Computed values

[evGW0@r2SCAN] ordered In0.4Al0.6As (R3m): calculated smallest direct gap = 1.725 eV
[DFT (r2SCAN)] Ag2GeS3 (Cc), ε_biax = +1% in the (010) plane: calculated smallest direct gap = 0.834 eV; vs expt.: unstrained Ag2GeS3 (Cmc21): smallest direct gap 2.13 eV (powder, UV-vis diffuse reflectance)
[hybrid DFT (HSE06)] Cu2HgSiSTe2Se (Cm): calculated smallest direct gap = 1.099 eV
[hybrid DFT (HSE06)] Na2SnZrS4 (P2/m), constrained to the Na2SnZrSe4 lattice: calculated smallest direct gap = 1.094 eV
[DD-PBE0] Ti2Ru3Sb2 (R3m): calculated smallest direct gap = 1.093 eV
[DFT (r2SCAN)] Li4ZnN2 (R-3m): calculated smallest direct gap = 2.408 eV
[evGW0@r2SCAN] silver diphosphide (AgP2) (P21/c), ε_biax = +2% in the (100) plane, all other strains zero: calculated smallest direct gap = 1.220 eV
[B1WC] HgInBr (F-43m), constrained to the HgInI lattice: calculated smallest direct gap = 3.097 eV